We ran WC on Tl2Sn2H5Br [P4/mmm] (under an applied pressure of 1 GPa) and found that its volume is 18.6 Å³ per atom.
When chromium diselenide (CrSe2) [P-3m1] (-3% (0001) biaxial strain) is calculated with rev-vdW-DF2, the volume is 19.3 Å³ per atom.
We ran PBE on MgCdGa4O8 [F-43m] (+1% (001) biaxial strain) and found that its volume is 11.5 Å³ per atom.
We ran SevenNet-0 (machine-learned potential) on InGa3As2Sb2 [Cmm2] (-1% (001) biaxial strain) and found that its volume is 28.0 Å³ per atom.
We ran MACE-MPA-0 (machine-learned potential) on LaBiAl2O6 [P4_2/mcm] and found that its volume is 11.2 Å³ per atom.
In the lab, LaP (Fm-3m) shows a volume of 27.18 Å³/atom (diffraction). When rock-salt lanthanum monophosphide is calculated with PET-OMat-S (machine-learned potential), the volume is 27.7 Å³ per atom.
We ran PBEsol on ordered Ta0.5Nb0.5P [Pmm2] (under uniaxial strain of -1% in the [100] direction) and found that its volume is 15.4 Å³ per atom.
We ran Stillinger-Weber (force field) on ordered Cd0.5Hg0.5Se [P-4m2] (under an applied pressure of 4 GPa) and found that its volume is 26.1 Å³ per atom.